SrZn2Sb2 (space group P-3m1), (10-11) surface, 13.8 Å film by DFT (PBEsol) → surface energy γ 0.61 J m-2
In, thin film exposing the (111) face, about 8 Å thick, with Au for the outermost In by LDA+SOC → electron work function 4.35 eV
ZrS<sub>2</sub> (space group Pca2<sub>1</sub>, #29), (1 0 0) facet, 9.6 Å film by hybrid DFT (HSE06) → E<sub>vac</sub> − E<sub>VBM</sub> 4.76 eV [measured: ZrS2 (P-3m1): ionisation energy 6.9 eV (single crystal, (001) face, photoemission threshold)]
Sc3InN4 (space group I4/mmm), C substituting for N (next to 2 In and 4 Sc), 12.5% C by DFT (r2SCAN) → lattice parameter a 4.552 Å, unit cell dimension c 9.234 Å, average nearest-neighbor distance at the 6-coordinate dopant site 2.294 Å, atomic volume change ΔΩ/Ω<sub>0</sub> 1.433 %
α-quartz GeO2 (space group P3221), (0001) surface, 7.6 Å film by DFT (r2SCAN) → conduction band minimum below the vacuum level 5.29 eV
GeSb<sub>2</sub>Se<sub>2</sub>Te<sub>2</sub> (space group R3m, #160), isolated sheet, 1 layer by DFT (LDA) (remark: doubtful) → E<sub>vac</sub> − E<sub>VBM</sub> 5.95 eV
Pt<sub>2</sub>SSe<sub>3</sub> (space group Pm, #6), isolated sheet, 1 layer by optB88-vdW (remark: doubtful) → E<sub>vac</sub> − E<sub>VBM</sub> 5.79 eV
KNaTe (space group Pnma), (001) surface, 9.2 Å film by DFT (LDA) → E<sub>vac</sub> − E<sub>VBM</sub> 3.71 eV
Zr3CN2 (space group I4/mmm), (001) surface, 20.9 Å film by DFT (PBE) → mean density of states in a window of roughly ±0.2 eV centred on E<sub>F</sub> 0.261 states/eV per atom
TiMo2ReS8 (space group Pmm2), Se substituting for S (next to 2 Mo and 1 Ti), 1 in 16 by optB88-vdW → mean density of states in a window of roughly ±0.4 eV centred on E<sub>F</sub> 0.441 states/eV per atom
ScInS<sub>3</sub> (space group Cm, #8), (0 1 0) facet, 3.8 Å film by DFT (PBE) → E<sub>vac</sub> − E<sub>VBM</sub> 6.39 eV
InGaAlSb<sub>3</sub> (space group P3m1, #156), Al<sub>Ga</sub> (q = 0), 24-atom cell, from the pure elements by r²SCAN+rVV10 (remark: doubtful: it includes the strain energy of another functional's geometry) → E<sub>f</sub> -0.09 eV
alpha-Si<sub>3</sub>N<sub>4</sub> (space group P31c, #159), V<sub>N</sub> (q = 0) (site 2 of 4), 28-atom cell by DFT (PBE) → total spin magnetic moment of the cell 1 μ_B, largest atomic spin magnetic moment 0.105 μ_B
Hf<sub>2</sub>NiCu (space group Amm2, #38), (0 1 0) facet, 6.4 Å film by DFT (PBEsol) → mean nearest-neighbour distance 2.530 Å, geometric slab thickness excluding atomic radii 4.948 Å, smallest interatomic separation 2.468 Å
Mg<sub>2</sub>Si<sub>2</sub>AsP<sub>3</sub> (space group C2, #5) by PET-OMat-S (machine-learned potential) → formation energy per atom -0.40 eV atom⁻¹
Mg<sub>2</sub>InSn (space group Cmmm, #65) by PET-OMat-S (machine-learned potential) → bulk modulus B 43 GPa